Simulation summary

GGA-PBEsol predicts that La2Rh2SiGeN2 (Imma) (at 5 GPa) has a V/N of 16.0 Å^3/atom. HSE gives Mg2HfGeO6 (R3) an electron effective mass of 0.47 m_0. r²SCAN50 predicts that MoTlOCl4 (C2) (+3% uniaxial strain along [001]) has a max. atomic spin moment m_s of 0.945 μB. Experimentally, NbO2 (I41/a) has a volume of 11.69 Å³/atom (diffraction). r²SCAN gives alpha-NbO2 (I41/a) a V/N of 11.8 Å^3/atom. PET-OMat-S (machine-learned potential) gives WTaMoRu5 (Cm) a V/N of 14.9 Å^3/atom. LDA gives VCrIr6 (P4/mmm) a V/N of 13.3 Å^3/atom. GGA-PBEsol predicts that B2PAs (I-42d) (+1.6% uniaxial strain along [001]) has a calculated E_g^dir of 1.401 eV. PBEsol+D3 gives C14H20CuF12N2O2 (P2/c) a max. atomic spin moment m_s of 0.541 μB. BEEF-vdW predicts that double perovskite strontium aluminum niobate (+2.25% biaxial strain in the (111) plane, other dimensions held) has a calculated band gap E_g of 3.02 eV. r²SCAN+D3(BJ) predicts that C30H32N2O2 (P-1) (at 3 GPa) (remark: doubtful: two programs disagree under rVV10) has a b lattice parameter of 7.854 Å and a volumetric strain of -12.99 %. Experiment gives TiO2 (I41/amd) a hole mass of 0.8 m_e (anatase). revTPSS predicts that anatase titanium(IV) oxide (I41/amd) has a m_h* (harmonic average over directions) of 1.399 m_0. SevenNet-l3i5+D3(BJ) (machine-learned potential) predicts that rocksalt cadmium monosulfide (-1.5% biaxial strain in the (110) plane) has a strain energy of 3.492 meV per atom and an average in-plane normal stress (+ tensile, − compressive) of -1.882 GPa. LDA gives GaBN2 (P-6m2) (remark: doubtful: it relaxed to a cell whose proportions differ from the given one's by over 8%) a m_h* (harmonic average over directions) of 0.559 m_0. Experimentally, SiO2 (amorphous) has a transverse speed of sound of 3764 m/s, or 3.764 km/s (293 K, fused silica). Experimentally, SiO2 (amorphous, silica glass) has a Poisson's ratio of 0.165 (293 K, resonant frequency). Experimentally, SiO2 (phase not stated) has a longitudinal speed of sound of 5.9 km/s (ceramic, density 2.63 g/cm3, plate impact tests). Experimentally, SiO2 (quartz, P3121) has a Debye temperature of 570 K (298 K, from elastic constants, from room-temperature elastic constants). LDA gives beta-cristobalite silicon(IV) oxide (I-42d) a C33 of 87.59 GPa, a C44 of 24.77 GPa, a Voigt-Reuss-Hill Poisson ratio ν_VRH of 0.137, an isotropic aggregate V_P of 5.014 km s⁻¹, a transverse wave speed c_T in a polycrystalline solid of 3.253 km s⁻¹ and a Debye temperature from elastic constants of 451.3 K. HSE gives Hf2S2SeTe (Pm) (remark: doubtful) an electron effective mass of 1.03 m_0. HSE predicts that LaScP2 (R-3m) (remark: doubtful: it includes the strain energy of another functional's geometry) has a heat of formation of -1.68 eV atom⁻¹. HSE gives K2CP2 (I4/mmm) (remark: doubtful: it relaxed to a cell whose proportions differ from the given one's by over 8%) a heat of formation of -0.07 eV atom⁻¹. GGA-PBEsol gives YRu4Si6 (I-42m) a V/N of 15.9 Å^3/atom. HSE gives CaK2Se2 (P-3m1) (+1.6% biaxial strain in the (10-10) plane) (remark: doubtful) a m_h* (harmonic average over directions) of 2.275 m_0. PET-OMAD-S (machine-learned potential) predicts that BaCdPt (P4/nmm) (-1.2% biaxial strain in the (001) plane) has a V/N of 26.0 Å^3/atom. LDA predicts that Hf2RhCu3Al2 (P3m1) (remark: doubtful: it includes the strain energy of another functional's geometry) has a heat of formation of -0.49 eV atom⁻¹. GFN1-xTB (tight binding) gives Ga6PAs5 (C2) (remark: without LO-TO splitting) a maximum zone-center phonon frequency (no LO-TO splitting) of 300 cm^-1. HSE gives MgGa2S2Se2 (P1) a calculated band gap E_g of 3.26 eV. r²SCAN predicts that Cu4HF3 (Pm-3m) has a V/N of 10.7 Å^3/atom.